Computed values

| Crystal | Space group | Case | measured | Method | Remark | Highest Γ-point phonon frequency [cm-1] |
|---|---|---|---|---|---|---|
| FePdCu2 | P4mm | +2% strain applied along the [100] axis | - | HSE06 | doubtful: the run may have ended in a false, metastable or unconverged electronic or spin state; without LO-TO splitting | 235 |
| CdHgC4N4S4 | I-4 | - | highest zone-centre phonon = 2120 cm⁻¹ (FTIR absorption) | r²SCAN | without LO-TO splitting | 2202 |